Mn3WO8 (space group P2) / r²SCAN-L (remark: not the ground state) / net magnetic moment: 0.92 μB per atom
TiIrCoCu (space group F-43m), keeping the TiIrCoAl lattice / PBEsol+SOC / net magnetic moment: 0.15 μB per atom
UPdSb2 (space group P4/nmm) / PBEsol+SOC (remark: not the ground state) / net magnetic moment: 0.33 μB per atom
YMn3Ga9 (space group C2/m), keeping the YMn3Al9 lattice / HISS / net magnetic moment: 0.74 μB per atom
EuPtGe3 (space group I4mm), +2.25% shear strain between [100] and [001] / DFT (PBEsol) / net magnetic moment: 1.36 μB per atom [measured: unstrained EuPtGe3 (BaNiSn3-type tetragonal, I4mm): saturation moment per atom = 1.3 μB (single crystal, in a saturating field, 1.85 K, magnetisation)]
MnZnCd2In3 (space group C2/m) / SOGGA / net magnetic moment: 0.50 μB per atom
KMoOsO6 (space group P-31c) / HSE06 hybrid DFT (remark: doubtful) / net magnetic moment: 0.33 μB per atom
wolframite-type nickel(II) molybdate (space group P2/c), ε_biax = -3% in the (001) plane, all other strains zero / HSE06 hybrid DFT / net magnetic moment: 0.33 μB per atom
UIrSi (space group Pnma) / EV93 / net magnetic moment: 0.44 μB per atom
Y2CrNiGe4 (space group Amm2) / DFT (PBEsol) (remark: not the ground state) / net magnetic moment: 0.40 μB per atom
Cr7Pb (space group I4/mmm) / DFT (PBEsol) (remark: doubtful) / net magnetic moment: 0.24 μB per atom
C4H12Br4FeP (space group F-43m), ε_biax = +2% in the (001) plane / rVV10 / net magnetic moment: 0.23 μB per atom
CoNi5Al2 (space group I4/mmm), keeping the Ni5PtAl2 lattice / HSE06 hybrid DFT / net magnetic moment: 0.48 μB per atom
PuOs2Si2 (space group I4/mmm) / rVV10+SOC / net magnetic moment: 0.89 μB per atom
PtFe4Ni3 (space group C2), +3% uniaxial strain along [100] / HSE06 hybrid DFT / net magnetic moment: 1.87 μB per atom
PtCo4In (space group P-6m2) / DFT (PBEsol) / net magnetic moment: 1.02 μB per atom